rhombohedral TiMg2GeO6 (R3) by DFT (r2SCAN) -> electron effective mass m* 1.58 m0
tetragonal GeZrO3 (I4/m), at 1.5 GPa by r2SCAN+rVV10 (remark: doubtful) -> hole conductivity effective mass (directional harmonic mean) 1.335 m0
tetragonal Ti2SnPb3O9 (P4/mmm) by DFT-PBE (remark: doubtful: it includes the strain energy of another functional's geometry) -> enthalpy of formation -1.91 eV/atom
cubic nickel ferrite (Fd-3m), at 5 GPa by DFT-PBE -> D(E) averaged from about 0.4 eV below to about 0.4 eV above EF 0.800 states/eV per atom, spin polarization near the Fermi level -88.63 %, maximum site-projected spin moment 1.145 μ_B; vs observed: NiFe2O4 (inverse spinel, Fd-3m) at ambient pressure: ordered moment 4.86 μB (for Fe, tetrahedral A site, neutron diffraction)
hexagonal Cu3Co5 (P-6m2), -2.4% biaxial strain in the (0001) plane by SevenNet-l3i5 (machine-learned potential) -> elastic strain energy 14.07 meV/atom, ⟨σ∥⟩ (tension positive) -8.777 GPa
SnSeTe, two-dimensional crystal by DFT (r2SCAN) -> min. optical phonon freq. at Γ (imag. as negative) 86.69 1/cm
rhombohedral NbMoSi2 (R-3m) by PET-OMat-S (machine-learned potential) -> single-crystal elastic constant C44 97.94 GPa, isotropic Poisson ratio (VRH) 0.371, longitudinal wave velocity of the polycrystalline aggregate 5.584 km/s, transverse wave speed cT in a polycrystalline solid 2.526 km/s, elastic Debye temperature θD 334.0 K
hübnerite (manganese tungstate), spins alternating (100) planes by hybrid DFT (HSE06) -> net spin moment 0.00 μB per atom
cubic iron (Fm-3m) by MEAM (force field) -> longitudinal wave velocity of the polycrystalline aggregate 5.400 km/s, transverse wave speed cT in a polycrystalline solid 2.334 km/s, elastic Debye temperature θD 345.0 K; vs observed: Fe (Im-3m): longitudinal speed of sound 5.96 km/s (bulk (plate) velocity); Fe (phase not stated): transverse speed of sound 3240 m/s (polycrystal, 293 K, isotropic, unbounded solid); Fe (α, Im-3m): Debye temperature 470 K
trigonal CuNiCo (P3m1) by DFT-PBEsol -> unit cell dimension a 2.468 Å, lattice constant c 6.114 Å, density 9.325 g/cm3, average nearest-neighbor distance 2.440 Å
brunogeierite (GeFe2O4), at 6 GPa by DFT (r2SCAN) -> volume per atom 10.2 Å^3/atom; vs observed: GeFe2O4 (Fd-3m) at ambient pressure: volume 10.63 Å³/atom (diffraction)
monoclinic CrMo3N4 (C2/m), +1% uniaxial strain along [0001] by DFT-PBEsol -> D(E) averaged from about 0.4 eV below to about 0.4 eV above EF 0.546 states/eV per atom, maximum site-projected spin moment 0.944 μ_B, elastic strain energy 1.812 meV/atom, uniaxial tensile stress (negative in compression) 6.431 GPa
cubic barium stannate (Pm-3m) by DFT (r2SCAN) -> computed energy band gap 1.66 eV; vs observed: band gap 3.1 eV (perovskite)
orthorhombic gallium (Cmce), -1% uniaxial strain along [010] by PW91 -> D(E) averaged from about 0.2 eV below to about 0.2 eV above EF 0.226 states/eV per atom, mean magnitude of the group velocity on the Fermi surface 7.737 10⁵ m/s
InTaCl8 (P2) by PBE+D3(BJ) -> shortest Ta–neighbor distance in the first coordination shell 2.263 Å, maximum distance from Ta to its first-shell neighbors 2.579 Å
hexagonal BiSnMn6 (P-6m2) by DFT (LDA) -> net spin moment 1.48 μB per atom
cubic silica (P213) by HSE06@PBE -> computed energy band gap 7.50 eV; vs observed: SiO2 (amorphous, fused silica): band gap 9.0 eV (298 K)
monoclinic CdSbS2Br (C2/m), -1.5% uniaxial strain along [100] by PET-MAD-S 1.6 (machine-learned potential) -> elastic strain energy 0.748 meV/atom, uniaxial tensile stress (negative in compression) -0.631 GPa
orthorhombic FeBaSTe (Pmm2) by PET-OMat-S (machine-learned potential) (remark: doubtful: it relaxed to a cell whose proportions differ from the given one's by over 8%) -> enthalpy of formation -0.86 eV/atom
monoclinic LiKH2O2 (Pm), -1% biaxial strain in the (100) plane by DFT-PBE -> maximum distance from H to its first-shell neighbors 0.973 Å, lattice strain Δd/d0 of the (100) planes 0.823 %
Ga4Te2SeS, sheet, -1% uniaxial strain along a shortest lattice vector by DFT-PBEsol -> unit cell dimension a 3.825 Å, b-axis lattice constant 6.656 Å, average nearest-neighbor distance 2.454 Å, thickness t measured between outermost atomic centres 5.179 Å, shortest Te–neighbor distance in the first coordination shell 2.621 Å, maximum distance from Te to its first-shell neighbors 2.665 Å
NiAs-type scandium monotelluride, +2% biaxial strain in the (0001) plane by DFT-PBE -> volume per atom 26.1 Å^3/atom
tetragonal Cu3PdAs2 (P-4m2) by WC -> enthalpy of formation -0.02 eV/atom
rhombohedral WTaC2 (R-3m), -1.2% uniaxial strain along [1-100] by DFT-PBE -> volume per atom 10.8 Å^3/atom
Pt5Ge2Si3 (C2/m) by WC -> D(E) averaged from about 0.2 eV below to about 0.2 eV above EF 0.356 states/eV per atom
rhombohedral ordered In0.5Ga0.5Se (R3m) by PBE0@PBE (remark: doubtful: the step to a band edge, which was taken from another method's bands, may not hold here) -> computed energy band gap 1.22 eV
orthorhombic titanium orthosilicate (Cmmm), +4.5% uniaxial strain along [001], other dimensions held by DFT-PBE -> computed energy band gap 0.99 eV
orthorhombic AlGaPSb (Pmm2) by HSE06@PBE (remark: doubtful: the step to a band edge, which was taken from another method's bands, may not hold here) -> computed minimum direct band gap 0.925 eV
trigonal TaSi3C4 (P3m1) by GFN1-xTB (tight binding) (remark: without LO-TO splitting) -> highest Γ-point phonon frequency 786 1/cm
monoclinic InYSc4N6 (Pm) by hybrid DFT (HSE06) -> computed minimum direct band gap 1.560 eV
trigonal Sn2Si4C5Ge (P3m1), +1.2% biaxial strain in the (10-10) plane by DFT-PBEsol -> D(E) averaged from about 0.4 eV below to about 0.4 eV above EF 0.155 states/eV per atom, elastic strain energy 3.523 meV/atom, ⟨σ∥⟩ (tension positive) 3.524 GPa
MoWS3Se (Pm) by DFT (LDA) -> computed minimum direct band gap 1.534 eV